## BaSrNi4 (space group Immm)
DFT-PBEsol results
remark: without LO-TO splitting
highest zone-center phonon: 282 cm-1

## karelianite (V2O3), +2% (11-20) biaxial strain
PBEsol+DMFT results
largest lasting moment of a d shell in the paramagnet: 1.131 μB
largest instantaneous moment of a d shell: 1.902 μB
mass enhancement of the quasiparticles: 3.176

## ordered MoSi0.5Ge1.5 (space group C2)
DFT-r2SCAN results
mean distance from the Mo site to its 10 nearest neighbours: 2.715 Å

## LaCoGa5 (space group P4/mmm)
DFT (LDA) results
density of states within about 0.2 eV of the Fermi level: 0.338 states/eV per atom

## ordered Na0.5Li0.5O (space group P63/mmc)
DFT (LDA) results
lowest optical phonon at the zone centre (negative if imaginary): 99.10 cm⁻¹
mean electronic relative permittivity: 2.784
long-wavelength refractive index (mean over directions): 1.669
birefringence (extraordinary less ordinary index): 0.142

## L10 MnPd
r2SCAN+SOC results
remark: not the ground state
density of states within about 0.2 eV of the Fermi level: 0.332 states/eV per atom
largest spin moment on one atom: 4.151 μB
largest orbital moment on one atom, in size: 0.027 μB
experimental value: MnPd (CuAuI type, P4/mmm): ordered moment = 4.4 μB (for Mn, 298 K, neutron diffraction)

## B3 MgSe, +2% (110) biaxial strain
DD-r2SCANH results
calculated smallest direct gap: 4.204 eV
experimental value: unstrained MgSe (zinc blende, F-43m): band gap = 4.05 eV (300 K)

## Nb2TiSiC4 (space group P3m1), +1.5% [1-100]/[0001] shear strain
PET-OMat-S (machine-learned potential) results
lowest optical phonon at the zone centre (negative if imaginary): 74.68 cm⁻¹

## SrNiAgSi2 (space group F222)
MACE-MPA-0 (machine-learned potential) results
volume: 18.6 Å³/atom

## InGa3P3As (space group R3m), -1% (0001) biaxial strain
DFT-HSE06 results
calculated band gap: 1.19 eV

## TiAl2 (space group Cmmm), +2.25% shear strain between [100] and [001]
DFT-PBEsol results
calculated band gap: 0.00 eV

## BaSrPdGa (space group R3m), at 6 GPa
DFT-PBEsol results
density of states within about 0.2 eV of the Fermi level: 0.681 states/eV per atom
mean Fermi velocity: 3.689 10⁵ m/s

## delafossite AgInO2 (space group R-3m), +1.6% biaxial strain in the (11-20) plane, other dimensions held
PET-OMAD-S (machine-learned potential) results
energy relative to the unstrained cell: 7.199 meV/atom
mean in-plane stress, positive in tension: 4.711 GPa

## B2 CoFe (space group Pm-3m)
HLE17 results
density of states within about 0.2 eV of the Fermi level: 0.704 states/eV per atom
mean Fermi velocity: 4.211 10⁵ m/s
spin polarisation near the Fermi level: -68.53 %
largest spin moment on one atom: 2.954 μB
experimental value: ordered moment = 2.9 μB (for Fe)

## AlLaCu (space group P4/nmm)
r2SCAN+SOC results
calculated band gap: 0.00 eV

## MgHg4SeTe4 (space group R3m)
DFT-r2SCAN results
formation energy: -0.39 eV/atom

## La2AuAg3 (space group Pmm2), pressure: 4 GPa
BLYP results
volume: 25.0 Å³/atom

## BaB2ZrO6 (space group R-3)
MS1 results
volume: 13.3 Å³/atom
experimental value: BaB2ZrO6 (R3c): volume = 13.07 Å³/atom (diffraction)

## NaSr2AcTe2Se2 (space group P2/m), +2% uniaxial strain along [010]
DFT-r2SCAN results
calculated smallest direct gap: 1.720 eV

## AgLa2Y (space group I-4m2), in the MgLa2Y lattice
DFT-HSE06 results
lowest optical phonon at the zone centre (negative if imaginary): -49.92 cm⁻¹

## YSeF (space group P-6m2)
HLE16 results
hole mass (harmonic mean over directions): 0.704 m_e

## MoCl6 (space group P-31m), pressure: 1.5 GPa
PBEsol+DMFT results
largest lasting moment of a d shell in the paramagnet: 0.000 μB
largest instantaneous moment of a d shell: 1.700 μB

## ScSbFe2O6 (space group R3)
DFT (LDA) results
remark: not the ground state
magnetic moment: 0.80 μB/atom

## InGa2NAs2 (space group Imm2), +1.12% [100]/[001] shear strain
PET-OMAD-S (machine-learned potential) results
energy relative to the unstrained cell: 0.317 meV/atom
shear stress: 0.498 GPa

## MgLa3O (space group Pm-3m)
vdW-DF3-opt2 results
longitudinal speed of sound in a polycrystal: 4.261 km/s
transverse speed of sound in a polycrystal: 2.417 km/s
elastic Debye temperature: 268.8 K

## InN (space group F-43m), -0.8% (001) biaxial strain
DFT-PBEsol results
volume: 15.3 Å³/atom
experimental value: unstrained InN (P63mc): volume = 15.39 Å³/atom (diffraction)

## LuIn2Te2S2 (space group Cm)
r2SCAN+SOC results
density of states within about 0.2 eV of the Fermi level: 0.315 states/eV per atom

## Hf3Fe2Ni (space group P4/mmm)
HISS results
calculated band gap: 0.00 eV

## SiGeN2O (space group P1), biaxially strained by +1.5% in the (001) plane, cell otherwise fixed
DFT-r2SCAN results
lowest optical phonon at the zone centre (negative if imaginary): 151.6 cm⁻¹

## MgZn2Sb2 (space group C2/m)
DFT-HSE06 results
density of states within about 0.4 eV of the Fermi level: 0.103 states/eV per atom

## Cs4Cu4Te3Se (space group Cm)
DFT-HSE06 results
calculated band gap: 2.56 eV

## PtAgCu3 (space group R3m), in the NiAgCu3 lattice
HSE03 results
calculated band gap: 0.00 eV